DFT results

DFT (r2SCAN) predicts that Mg2Zn2SiGeS8 (C2/m) has an a of 12.54 Å, a b-axis lattice constant of 7.249 Å and a cell length c of 7.226 Å.

DFT (PBEsol) predicts that PbBaTi2O6 (P4/mmm) has an a of 3.947 Å, a cell length c of 7.881 Å, a crystallographic density Dx of 7.253 g/cc, an average nearest-neighbor distance of 2.129 Å and an average distance between Pb and its 12 nearest neighbours of 2.779 Å.

DFT (PBE) predicts that Zn on the Al site (Zn(Al)) in AgAlSSe (R3m) (+3% biaxial strain in the (0001) plane (indexed on the ordered cell), 25% Zn doping) has an a of 4.208 Å, a cell length c of 19.63 Å, an average distance from the impurity site to its closest neighbour of 2.257 Å and a lattice volume change on a per-atom basis of 0.288 %.

As measured, CoTi (Pm-3m) has a = 2.991 Å. DFT (PBE) gives B2 CoTi (Pm-3m) an a of 2.985 Å, a crystallographic density Dx of 6.670 g/cc, an average nearest-neighbor distance of 2.585 Å and a shortest interatomic distance of 2.585 Å.

DFT (PBEsol) predicts that N on the O site (N(O)) (site 2 of 2) in Mg2SiO4 (P-3m1) (dopant: N, 6.25%) has an a of 5.962 Å, a cell length c of 4.817 Å, an average distance from the impurity site to its closest neighbour of 1.738 Å and a lattice volume change on a per-atom basis of 0.891 %.

DFT (PBEsol) gives N substituting for O (next to 1 Ge and 2 Si) in GeSiO4 (Cmmm) (1 in 16) an a of 6.095 Å, a b-axis lattice constant of 6.155 Å, a cell length c of 2.807 Å, a mean distance between the dopant and its 3 nearest neighbours of 1.868 Å and a lattice volume change on a per-atom basis of 0.778 %.

DFT (PBEsol) predicts that Ga3PAs2 (I-4m2) has an a of 3.953 Å, a cell length c of 16.72 Å, a crystallographic density Dx of 4.957 g/cc, an average nearest-neighbor distance of 2.409 Å and a shortest interatomic distance of 2.380 Å.

PBE+D3(BJ) predicts that Sb4As3Br3 (P-1) has an a of 4.032 Å, a b-axis lattice constant of 7.311 Å and a cell length c of 9.661 Å.